hexagonal close-packed Re, under 4 GPa by DFT-PBEsol => average volume per atom 14.4 Å3/atom; vs measured: Re (P63/mmc) at ambient pressure: volume = 14.71 Å³/atom (diffraction)
HfTiN [Pmn21] by DFT-r2SCAN => polycrystalline longitudinal sound velocity 6.093 km/s, v$_t$ (polycrystal) 3.483 km/s, θ$_D$ from elastic constants 480.0 K
MgZnSSe [Pmm2] by GLLB-SC => orientationally averaged effective hole mass (harmonic average) 0.505 m_0
BeCdSSe [P3m1] by PBEsol+D3(BJ) => electron effective mass m* 0.16 m_0